When MoO4Ta [P2/c] is calculated with HSE06, the volume is 12 Å³/atom.
We ran r2SCAN on Al12FeMn [Amm2] and found that its volume is 15 Å³/atom.
We ran r2SCAN on Ba2KO6Re [P2_1/c] and found that its volume is 16 Å³/atom.
We ran r2SCAN on Ge3O12Sn4Ti [R-3] and found that its volume is 16 Å³/atom.
We ran r2SCAN on C8O15Te [R3] and found that its volume is 20 Å³/atom.
When Gd7Cu16MnO32 [P2] is calculated with r2SCAN+U, the volume is 11 Å³/atom.
When AlTi3O8 [P-1] (no spin) is calculated with r2SCAN+U, the volume is 11 Å³/atom.
When La2NiO4 (Cmce) is measured, the volume is 13.39 Å³/atom (diffraction). We ran r2SCAN+U on La2NiO4 [Cmce] and found that its volume is 14 Å³/atom.